Calculations on a (10-10)-cut slab of Zn2MgO3 (about 10 Å thick ({211} on the underlying cubic axes), with Cd for the outermost Zn) with DFT (PBEsol) yield a nearest-neighbor distance averaged over all atoms of 2.059 Å, a thickness between the outermost atoms of 9.852 Å and a distance from a substituent to the closest unsubstituted atom of the slab of 2.182 Å.
Calculations on Ni6Pt3Co5 (P3m1) with PBEsol+DMFT yield a highest long-lived on-site d-electron moment in the paramagnetic (PM) phase of 1.267 Bohr magnetons and a largest unscreened (instantaneous) d-shell local moment of 1.776 Bohr magnetons.
With HSE06 hybrid DFT, we obtain for a neutral magnesium vacancy (V_Mg) (site 3 of 3) in Sn3GaMg4Ba2 (P-4m2) (30-atom cell) a D(E) averaged from about 0.4 eV below to about 0.4 eV above EF of 0.362 states/eV per atom.
Calculations on neutral antisite platinum on the silicon sublattice (Pt_Si) (9-fold site) in NiPt2Si4 (R-3m) (28-atom cell) with BEEF-vdW yield a D(E) averaged from about 0.4 eV below to about 0.4 eV above EF of 0.376 states/eV per atom.
Calculations on a (110)-cut slab of Ti6C5 (about 9 Å thick, with Nb for the outermost Ti) with HSE06 hybrid DFT yield a magnetic moment per atom of 0.09 μ_B/atom.
With HISS, we obtain for gold on the palladium site (Au_Pd) (site 3 of 3) in Pd5Pt3 (R-3m) (1 in 20) a D(E) averaged from about 0.4 eV below to about 0.4 eV above EF of 1.075 states/eV per atom.
With HSE06 hybrid DFT, we obtain for the Li2KF3 (100) surface (I4/mmm) (5.6 Å film) a nearest-neighbor distance averaged over all atoms of 2.002 Å, a slab thickness between the outermost nuclei of 3.920 Å and a separation of the closest pair of atoms of 1.798 Å.
Calculations on the ZrMg (110) surface (P4/nmm) (10.8 Å film) with vdW-DF3-opt1 yield a D(E) averaged from about 0.2 eV below to about 0.2 eV above EF of 1.144 states/eV per atom.
Calculations on antimony on the sulfur site (Sb_S) (next to 1 Ag, 1 Ge and 2 Rh) in RhAgGeS4 (Imma) (1 in 16) with HSE06 hybrid DFT yield a calculated largest gap near EF of 0.432 eV and a calculated energy of the lowest unoccupied state relative to the highest occupied state of 0.000 eV.
Calculations on a neutral gallium vacancy (V_Ga) (5-fold site) in Al4Ga3CuBa2 (P-4m2) (30-atom cell) with DFT (PBEsol) yield a D(E) averaged from about 0.4 eV below to about 0.4 eV above EF of 0.394 states/eV per atom.
With r2SCAN meta-GGA, we obtain for antimony on the magnesium site (Sb_Mg) (site 3 of 3) in Zn5Mg3O8 (R3m) (1 in 9) a lattice constant a of 3.247 Å, a c lattice constant of 63.54 Å, a ⟨dNN⟩ (dopant site, 4-fold coordination) of 2.303 Å and a volume change per atom of 2.397 %.
Calculations on the (10-11) surface of Ti4Ir2Co (R-3m) (10.9 Å film) with DFT-LDA yield a magnetic moment per atom of 0.00 μ_B/atom.
Calculations on the Au4Y2Mg3 (11-20) surface (P-3m1) (9.5 Å film) with r2SCAN meta-GGA yield a nearest-neighbor distance averaged over all atoms of 2.794 Å, a slab thickness between the outermost nuclei of 7.283 Å and a separation of the closest pair of atoms of 2.635 Å.
Calculations on Pt2La8Se2Te3S (C2/m) with DFT (PBEsol) yield a formation energy of -1.57 eV atom⁻¹.
Experiment gives Co0.5Ni0.5 (alloy, fcc, Fm-3m) a saturation moment per atom of 1.173 μB (298 K). Calculations on L10 NiCo with PBEsol+SOC yield a magnetic moment per atom of 1.13 μ_B/atom.
With HSE06 hybrid DFT, we obtain for SnLiRbCl6 (P312) a calculated band gap Eg of 4.52 eV.
Calculations on the Ca2N2I (010) surface (C2/c) (8.1 Å film) with DFT (PBEsol) yield a calculated lowest direct bandgap of 0.359 eV.
Calculations on In5N2As2Sb (Cm) with r2SCAN meta-GGA yield a formation energy of -0.05 eV atom⁻¹.
With r2SCAN+D3(BJ), we obtain for a nanosheet of As2SSe2 (R-3m) (3 layers) an ionization potential of 5.27 eV.
With PBEsol+D3(BJ), we obtain for a neutral O vacancy (site 1 of 4) in Mg7ZnO8 (P4/mmm) (32-atom cell) a calculated largest gap near EF of 1.964 eV and a calculated energy of the lowest unoccupied state relative to the highest occupied state of 1.964 eV.
Calculations on CuAl2-type NiTa2 (I4/mcm) with mBEEF yield a D(E) averaged from about 0.4 eV below to about 0.4 eV above EF of 0.870 states/eV per atom.
Calculations on SnSi3 (C2/m) with r2SCAN+rVV10 yield a D(E) averaged from about 0.4 eV below to about 0.4 eV above EF of 0.167 states/eV per atom.
With HSE06@PBE, we obtain for a nanosheet of GaAl3In4S6Se2 (remark: doubtful) an electron affinity of 3.90 eV.
With r2SCAN meta-GGA, we obtain for a neutral lanthanum vacancy (V_La) in Sn6ScLa (P4/mmm) (32-atom cell) a D(E) averaged from about 0.4 eV below to about 0.4 eV above EF of 0.487 states/eV per atom.
Calculations on neutral antisite niobium on the tantalum sublattice (Nb_Ta) in Nb4TaSi3 (C2/c) (32-atom cell, from the pure elements) with DFT (PBEsol) yield an E_form of -0.11 eV.
With DFT (PBEsol), we obtain for titanium on the tantalum site (Ti_Ta) in RhTaSi (Pnma) (1 in 8) a ΔE_sub of -0.44 eV.
In experiments on K2OsBr6 (Fm-3m), the volume is 30.35 Å³/atom (diffraction). Calculations on K2OsBr6 (C2/m) with PET-OMat-S (machine-learned potential) yield a volume of 32.9 Å³ per atom.
With HSE06 hybrid DFT, we obtain for MnRb2I6 (Fm-3m) a volume of 41.3 Å³ per atom.
With AM05, we obtain for InBiS2 (R-3m) a D(E) averaged from about 0.4 eV below to about 0.4 eV above EF of 0.157 states/eV per atom.
With r2SCAN meta-GGA, we obtain for a neutral germanium vacancy (V_Ge) (site 1 of 2) in SnGe3Si6 (I-4m2) (30-atom cell) an average outward displacement of the defect's nearest neighbors of -0.164 Å and a maximum atomic displacement in the host lattice of 0.212 Å.
With r2SCAN meta-GGA, we obtain for IrO2 (P42/mnm) a D(E) averaged from about 0.2 eV below to about 0.2 eV above EF of 0.479 states/eV per atom.
With DFT (PBEsol), we obtain for Ga3AlMn4Ge4 (I4mm) a volume of 14.4 Å³ per atom.